Computed values

Ti₂ZrSi₂ (#139) by PBEsol (remark: without LO-TO splitting) -> highest Γ-point phonon frequency 509 cm-1
Cs₂SBr₃I₃ (#160) by SevenNet-l3i5 (machine-learned potential) (remark: without LO-TO splitting) -> highest Γ-point phonon frequency 235 cm-1
wurtzite InAs (#186), -2% strain applied along the [11̄00] axis by GFN1-xTB (tight binding) (remark: without LO-TO splitting) -> highest Γ-point phonon frequency 235 cm-1; vs measured: InAs (P63mc): highest zone-centre phonon = 217.2 cm⁻¹ (nanostructure, 78 K, Raman scattering)
zinc-blende BSb by r²SCAN (remark: without LO-TO splitting) -> highest Γ-point phonon frequency 598 cm-1
SbInSe₂Te (#160) by PBE+D3(BJ) (remark: without LO-TO splitting) -> highest Γ-point phonon frequency 186 cm-1
monteponite (CdO) by r²SCAN (remark: without LO-TO splitting) -> highest Γ-point phonon frequency 270 cm-1; vs measured: highest zone-centre phonon = 262 cm⁻¹ (rocksalt, infrared measurements)
La₅LuO₉ (#156) by MACE-MPA-0+D3(BJ) (machine-learned potential) (remark: without LO-TO splitting) -> highest Γ-point phonon frequency 526 cm-1
Ga2AlSb3 (Imm2), +3% uniaxial strain along [100], other dimensions held by PBE (remark: without LO-TO splitting) -> highest Γ-point phonon frequency 289 cm-1